Simulation summary

- ordered K0.5Li0.5BeSb [P-3m1]: HSE06 calculated band gap 1.58 eV
- Sr2CdSe3 [Immm]: PBEsol calculated band gap 1.41 eV
- ordered NaAuSe1.5S0.5 [Amm2]: HSE06 calculated band gap 1.39 eV
- HfGeO4 [Cmmm], +3% biaxial strain in the (001) plane: r²SCAN calculated band gap 2.15 eV
- TiWS2Te2 [P-6m2]: HLE17 calculated band gap 0.00 eV
- Na2AgTlBr3Cl3 [P1]: r²SCAN calculated band gap 0.87 eV
- CdNi2AuN [P4/mmm]: r²SCAN calculated band gap 0.00 eV
- SbCu [P63/mmc]: M06-SX calculated band gap 0.00 eV
- ordered Ta0.5Nb1.5Au3 [Amm2]: PBEsol calculated band gap 0.00 eV
- gadolinium scandate [Pnma], [100] axis strained uniaxially by +1%: HSE06 calculated band gap 6.08 eV
- Si3GeSn2 [I-4m2], +2% biaxial strain in the (001) plane: HSE06 calculated band gap 0.58 eV
- ordered Cs0.5Rb0.5MgP [P4mm]: HSE06 calculated band gap 2.25 eV
- niobium arsenide [I4_1md], -1.2% (100) biaxial strain: HISS+SOC calculated band gap 0.00 eV [measured: unstrained NbAs (I41md): band gap = 0 eV (metallic, no gap)]
- BSH [P2_1/m], constrained to the BSF lattice: HSE06+D3 calculated band gap 4.55 eV
- η-AuSn4 [Ccce], [001] axis strained uniaxially by +0.8%: HSE12+SOC calculated band gap 0.00 eV
- Mg2AsH [R-3m]: SCAN calculated band gap 2.17 eV